Computed values

Fe<sub>2</sub>CoGa [F-43m] / vdW-DF-cx / atomic volume 11.3 A^3/atom; vs measured: Fe2CoGa (Fm-3m): volume 11.99 Å³/atom (diffraction)
HgF2 [Fm-3m] / PBE+D3 / ΔH<sub>f</sub> -1.42 eV per atom; vs measured: formation enthalpy -1.44 eV/atom (298 K)
SmAlO3 [Pnma] / RPBE / bulk modulus B<sub>0</sub> 168 GPa; vs measured: bulk modulus 198 GPa (perovskite, isotropic aggregate)
C15 ZrZn2 [Fd-3m] / rVV10 / atomic volume 17.1 A^3/atom; vs measured: volume 16.86 Å³/atom (diffraction)
monoclinic sodium nickel oxide / revTPSS / elastic stiffness coefficient c<sub>33</sub> 197 GPa / elastic stiffness coefficient c<sub>44</sub> 66.4 GPa / elastic stiffness coefficient c<sub>66</sub> 79.2 GPa
cementite (Fe3C) [Pnma] / r²SCANh / atomic volume 10.0 A^3/atom; vs measured: volume 9.66 Å³/atom (40 K, diffraction)
spinel trinickel tetrasulfide / r²SCAN+rVV10 / unit-cell edge length a 9.380 Å; vs measured: a = 9.46 Å (cubic)
chalcopyrite silver indium telluride / r²SCAN+D4 / atomic volume 33.6 A^3/atom; vs measured: volume 33.02 Å³/atom (diffraction)
spinel CuRh<sub>2</sub>S<sub>4</sub> / r2SCAN / unit-cell edge length a 9.804 Å; vs measured: a = 9.72 Å (spinel)
orthorhombic tin monoselenide [Pnma] / BEEF-vdW, Reuss's bound, as under hydrostatic pressure / bulk modulus B<sub>0</sub> 18 GPa; vs measured: bulk modulus 39.8 GPa (GeS-type orthorhombic (Phase I), powder, 300 K, EOS fit to synchrotron XRD P-V data)
kesterite copper zinc germanium sulfide, on the r2SCAN structure / HISS / calculated minimum direct band gap 2.45 eV; vs measured: band gap 2.07 eV (300 K, optical transmission)
sphalerite-type cadmium telluride / LDA / elastic stiffness coefficient c<sub>33</sub> 58.3 GPa / elastic stiffness coefficient c<sub>44</sub> 21.6 GPa / elastic stiffness coefficient c<sub>66</sub> 21.6 GPa; vs measured: C44 20.2 GPa (at room temperature, on a single crystal)
La4310 [Cmce] / B3LYP / total magnetic moment per atom 0.24 μ_B/atom
potassium fluoride [Fm-3m] / r²SCAN+D4 / calculated minimum direct band gap 6.95 eV; vs measured: band gap 10.7 eV (rocksalt)
BeTe [F-43m] / HSEsol / calculated energy gap 2.53 eV; vs measured: band gap 2.8 eV (zinc blende, 300 K, indirect, optical reflection)
trigonal Te [P3121] / r²SCAN0 / unit-cell edge length a 4.826 Å / unit-cell parameter c 5.733 Å; vs measured: a = 4.45 Å (hex)
strontium hafnate [Pnma], on the r2SCAN structure / HSE06 with spin-orbit coupling / calculated minimum direct band gap 5.75 eV; vs measured: SrHfO3 (Pnma): band gap 6.1 eV (film, spectroscopic ellipsometry)
Mn3O4 [I41/amd] / r²SCANh / calculated minimum direct band gap 2.27 eV
indium fluoride [R-3c] / PBEsol / unit-cell edge length a 5.398 Å / unit-cell parameter c 14.495 Å; vs measured: a = 5.419, c = 14.43 Å (VF3 type)
K<sub>3</sub>GdF<sub>6</sub> [P2<sub>1</sub>/c] / optB88-vdW (remark: without LO-TO splitting) / top zone-centre optical mode 450 cm-1
EuGa<sub>2</sub>Se<sub>4</sub> [Fddd] / r²SCAN0 / total magnetic moment per atom 0.00 μ_B/atom
YbFe<sub>2</sub>O<sub>4</sub> [R-3m] / PBE / ΔH<sub>f</sub> -1.84 eV per atom
antifluorite sodium selenide [Fm-3m] / PBE+D3 / calculated energy gap 2.19 eV
wurtzite beryllium oxide, on the r2SCAN structure / LC-ωPBE / calculated energy gap 15.32 eV; vs measured: band gap 10.59 eV (ground-state structure, not zinc-blende)